C18H14MnN8O4 (P-1): theory against experiment

Volume: calculated: r²SCAN+rVV10 11.48 Å³/atom | experiment: 12.49 Å³/atom (298 K, diffraction)